Computed values

[r²SCAN0] MgSiS3 [C2/c]: calculated VBM–CBM gap = 4.07 eV
[HISS] ZrPd6Ga [Cmmm], Cmmm atomic arrangement: calculated VBM–CBM gap = 0.00 eV
[r²SCANh] Ba2Bi2O5 [P21/c], at 1.5 GPa: calculated VBM–CBM gap = 2.81 eV
[HSEsol] RaAgSF [P4/nmm]: calculated VBM–CBM gap = 2.14 eV
[HSE06] YTa7O19 [P-6c2], +1.5% biaxial strain in the (0001) plane, other dimensions held: calculated VBM–CBM gap = 4.72 eV
[WC] La5Cd2Sn [I4/mcm], biaxially strained by -3.6% in the (001) plane, cell otherwise fixed: calculated VBM–CBM gap = 0.00 eV
[HSE06] La5AgS8 [I-4], +1.6% biaxial strain in the (100) plane: calculated VBM–CBM gap = 2.47 eV
[GGA-PBEsol] NiCo2CuAl4 [R-3m]: calculated VBM–CBM gap = 0.00 eV
[r²SCAN] Ag6CdAl [P4/mmm]: calculated VBM–CBM gap = 0.00 eV
[GGA-PBEsol] Fe8Zn [I4/mmm]: calculated VBM–CBM gap = 0.00 eV
[HSE03] Ba2Ca2AsBiS [I4mm]: calculated VBM–CBM gap = 0.87 eV
[HSE06] modified spinel Zn2SiO4, biaxially strained by -3.6% in the (100) plane, cell otherwise fixed: calculated VBM–CBM gap = 4.64 eV; vs experimental value: unstrained Zn2SiO4 (willemite, R-3): band gap = 5.4 eV
[DD-r²SCANH] RbNa2Ag3P2 [R-3m]: calculated VBM–CBM gap = 1.21 eV
[HSE06] La2Ir3GaSi4 [P-4m2]: calculated VBM–CBM gap = 0.00 eV
[rVV10] TiSn2NbTe8 [P3m1]: calculated VBM–CBM gap = 0.00 eV
[GGA-PBEsol] Hg2SnSiP4 [I-4], fixed Hg2GeSiP4 cell: calculated VBM–CBM gap = 0.83 eV
[r²SCAN] Hf3TiPt6 [Amm2], +1% biaxial strain in the (001) plane: calculated VBM–CBM gap = 0.00 eV
[LDA] KYHfTiO6 [F-43m], fixed KLaHfTiO6 cell: calculated VBM–CBM gap = 2.16 eV
[HSE06] URh2Si2 [Fmmm], +2.25% (110) biaxial strain: calculated VBM–CBM gap = 0.00 eV
[HSE06] NiSbSe4 [C2/m], at 0.5 GPa: calculated VBM–CBM gap = 0.00 eV
[DSH] CH3N3O2Se [P-1]: calculated VBM–CBM gap = 7.14 eV
[r²SCAN+D3(BJ)] C7H8S [P21]: calculated VBM–CBM gap = 3.76 eV
[HSE06] ZnB2O4 [I4/m]: calculated VBM–CBM gap = 5.43 eV
[mTASK] chalcopyrite AgAlSe2 [I-42d], +1% biaxial strain in the (001) plane, other dimensions held: calculated VBM–CBM gap = 3.00 eV; vs experimental value: unstrained AgAlSe2 (I-42d): band gap = 2.7 eV (powder, diffuse reflectance)
[mBEEF] Co2Pd2Fe [I4mm] (remark: doubtful: it relaxed to a cell whose proportions differ from the given one's by over 8%): calculated VBM–CBM gap = 0.00 eV
[HSE06+D3(BJ)] C7H6BrN3O4S2 [P1]: calculated VBM–CBM gap = 4.47 eV
[M06-2X] Mg3Ga3Si2SbO14 [P321]: calculated VBM–CBM gap = 8.13 eV
[r²SCAN] Sc2Cr2CSi2 [C2/m]: calculated VBM–CBM gap = 0.00 eV
[GGA-PBEsol] Pt5Ni2Ge4 [P3m1]: calculated VBM–CBM gap = 0.00 eV
[LAK] TaNbP2 [Pc]: calculated VBM–CBM gap = 0.00 eV
[MS-PBEl] CrMoSi2C4 [P3m1]: calculated VBM–CBM gap = 0.00 eV
[PBEsol+SOC] PdCu2Zn2 [R-3m], on the lattice of PdAu2Zn2: calculated VBM–CBM gap = 0.00 eV